DFT results

CeZnIn (P6₃/mmc), ε_biax = +0.75% in the (112̄0) plane by HSEsol (remark: doubtful: the cells may be in different spin or electronic states, so their differences needn't come from the stated change) -> total magnetic moment per atom 0.49 μ_B/atom
FeSnAl (I4mm), at the lattice parameters of FeGaAl by GGA-PBEsol -> total magnetic moment per atom 0.25 μ_B/atom
MnAu₂Ga (Pmmm) by HISS -> total magnetic moment per atom 0.00 μ_B/atom
Fe2PtCo2NiGa2 (P-4m2) by AM05+SOC -> total magnetic moment per atom 0.99 μ_B/atom
Mn₃CdGe₂ (P6/mmm) by HSE03 -> total magnetic moment per atom 1.61 μ_B/atom
ordered Mg₀.₂₅Zn₀.₇₅Co (P4/mmm) by r²SCAN+SOC -> total magnetic moment per atom 0.78 μ_B/atom
Mn₂FeGaN (P4/mmm) by LDA -> total magnetic moment per atom 0.92 μ_B/atom
Ba₃FeTa₂O₉ (P3̄m1), ε_biax = -3% in the (0001) plane by r²SCAN+rVV10 -> total magnetic moment per atom 0.27 μ_B/atom
Co₃CuAl₄ (P3m1) by r²SCAN+rVV10 -> total magnetic moment per atom 0.58 μ_B/atom
Rb₂TiF₅ (P4/mmm) by rMS-RPBEl -> total magnetic moment per atom 0.12 μ_B/atom
rosiaite-type manganese antimonate by HSEsol -> total magnetic moment per atom 0.56 μ_B/atom [lab value: saturation moment per atom 0.5444 μB (powder, in a saturating field, 2.4 K, pulsed-field magnetisation up to 25 T)]
Mn₂Co₂Al₇ (C2/m), ε_biax = +1% in the (001) plane by GGA-PBEsol (remark: doubtful: this method may have relaxed the cell to another structure than the given one) -> total magnetic moment per atom 0.03 μ_B/atom
VRuCoGa (P4mm) by r²SCAN+SOC -> total magnetic moment per atom 0.30 μ_B/atom [lab value: VRuCoGa (alloy, Pm-3m): saturation moment per atom 0.21 μB (5 K, VSM magnetisation isotherm up to 40 kOe)]
Gd₂Ni₈PbGe (Immm) by HSE06 -> total magnetic moment per atom 1.46 μ_B/atom
CrPt₄ (P1̄), (100) plane strained biaxially by -3.6%, remaining dimensions unchanged by MGGAC -> total magnetic moment per atom 0.00 μ_B/atom
Sc2FeVO6 (R3), -2.4% biaxial strain in the (0001) plane, other dimensions held by rMS-RPBEl -> total magnetic moment per atom 0.42 μ_B/atom
Cr₄Al₁₁ (P1̄), at 12 GPa by PBEsol+SOC (remark: doubtful: the cells may differ in a second way, such as a distortion that only some of them made, so their differences needn't come from the stated change) -> total magnetic moment per atom 0.00 μ_B/atom
FeAgO₄ (I4̄) by PBEsol+SOC -> total magnetic moment per atom 0.16 μ_B/atom
SnVPt₂Se₈ (P2/m) by HSE06 -> total magnetic moment per atom 0.11 μ_B/atom
HfZr2VN4 (Cm), -0.75% uniaxial strain along [100] by r²SCAN -> total magnetic moment per atom 0.00 μ_B/atom
Mn₂PtPdNi₂ (P4/mmm) by LDA (VWN) -> total magnetic moment per atom 1.46 μ_B/atom
NbMo4Co (F-43m) by GAM (remark: not the ground state) -> total magnetic moment per atom 0.55 μ_B/atom
Cr₅Al₂C₃ (R3̄m) by BEEF-vdW -> total magnetic moment per atom 0.39 μ_B/atom
Sr₃MnO (Pm3̄m) by r²SCAN+rVV10 -> total magnetic moment per atom 0.99 μ_B/atom